First-principles data

When cubic Laves phase TiCo2 is calculated with PBEsol, the volume is 11.8 Å³/atom. In experiments on it, the volume is 12.55 Å³/atom (diffraction).
When tetragonal Ga1 In3 Te4 [#97] (+2% biaxial strain in the (001) plane) is calculated with r2SCAN, the volume is 33.2 Å³/atom.
When rock-salt hafnium(IV) carbide [#225] (-0.8% biaxial strain in the (001) plane) is calculated with PBE, the volume is 12.4 Å³/atom.
We ran PBE on tetragonal Ge3 Ni4 Si1 [#107] and found that its volume is 13.0 Å³/atom.
We ran GFN1-xTB (tight binding) on diamond cubic elemental tin and found that its volume is 34.4 Å³/atom. In the lab, it shows a volume of 34.19 Å³/atom (diffraction).
We ran MACE-MPA-0 (machine-learned potential) on tetragonal K1 O6 Sn2 Y1 [#121] and found that its volume is 13.2 Å³/atom.
When orthorhombic hafnium zirconate (HfZrO4) [#65] (+2% uniaxial strain along [001]) is calculated with LAK, the volume is 13.0 Å³/atom.
We ran PBE on orthorhombic Ge4 Nb3 Sn1 [#25] and found that its volume is 21.1 Å³/atom.
We ran r²SCAN+D3(BJ) on trigonal S2 Se2 Sn1 W1 [#156] and found that its volume is 21.4 Å³/atom.
When trigonal As1 B3 P2 [#156] is calculated with MACE-MPA-0 (machine-learned potential), the volume is 12.4 Å³/atom.
We ran MACE-MPA-0 (machine-learned potential) on trigonal lanthanum yttriate (LaYO3) [#164] and found that its volume is 15.2 Å³/atom.
When AuCu3-type ScIn3 is calculated with LDA, the volume is 21.3 Å³/atom. In experiments on it, the volume is 22.18 Å³/atom (diffraction).